DFT results

crystal; space group; case; functional; remark; result; experiment
Te8O; C2; -; PBEsol; -; mean distance from the O site to its 2 nearest neighbours 2.058 Å; -
β-gallium monoselenide; -; +0.8% (0001) biaxial strain; PET-OMat-S+D3(BJ) (machine-learned potential); -; volume 24.9 Å³/atom; unstrained GaSe (P63/mmc): volume = 24.13 Å³/atom (diffraction)
TaTiSi2; R-3m; -; revPBE; -; "density of states at the Fermi level 0.642 states/eV per atom; mean Fermi velocity 4.693 10⁵ m/s"; -
hexagonal trisodium antimonide; P63/mmc; -; rSCAN; -; hole mass (harmonic mean over directions) 0.324 m_e; -
CaHg5; F-43m; -; PET-MAD-S 1.6 (machine-learned potential); -; "elastic constant C11 33.63 GPa; elastic constant C12 36.57 GPa; elastic constant C44 -8.28 GPa"; -
HgIn2S4; Fd-3m; -; PBEsol; -; volume 23.0 Å³/atom; volume = 22.57 Å³/atom (diffraction)
Sr2In2O5; Ima2; lattice fixed to that of Ba2In2O5; HSE06; -; computed band gap 2.07 eV; -
MnO2; P42nm; -2% biaxial strain in the (001) plane; PBE; -; mean electron effective mass 1.18 m_e; -
NbSiC2; P63mc; -; PET-MAD-S 1.6 (machine-learned potential); without LO-TO splitting; highest zone-center phonon frequency 773 cm-1; -
In2Al5; C2/m; (100) plane strained biaxially by +1%, remaining dimensions unchanged; LDA; -; "density of states within about 0.2 eV of the Fermi level 0.394 states/eV per atom; energy relative to the unstrained cell 1.130 meV/atom; mean in-plane stress, positive in tension 1.203 GPa"; -
ZrTa8AlC6; P-6m2; -1.6% (0001) biaxial strain; PBEsol; -; "density of states within about 0.4 eV of the Fermi level 0.375 states/eV per atom; energy relative to the unstrained cell 11.47 meV/atom; mean in-plane stress, positive in tension -8.957 GPa"; -
Ba2RuSnO6; P4/mmm; -; MACE-MPA-0 (machine-learned potential); -; bulk modulus 142 GPa; -
FeCoNi2; Pmm2; -; MEAM (force field); -; bulk modulus 197 GPa; -
NaLiS2; P3m1; +0.75% biaxial strain in the (0001) plane; PET-OMat-S (machine-learned potential); -; "energy relative to the unstrained cell 0.526 meV/atom; mean in-plane stress, positive in tension 0.543 GPa"; -
HfZr3Se8; Pmmm; -; PBEsol; doubtful; density of states within about 0.4 eV of the Fermi level 0.416 states/eV per atom; -
alpha-PbO2-type germanium(IV) oxide; Pbcn; -; PBE; -; static dielectric constant 15.2; GeO2 (phase not stated): static permittivity = 7.44 (in the basal plane, 298 K, infrared)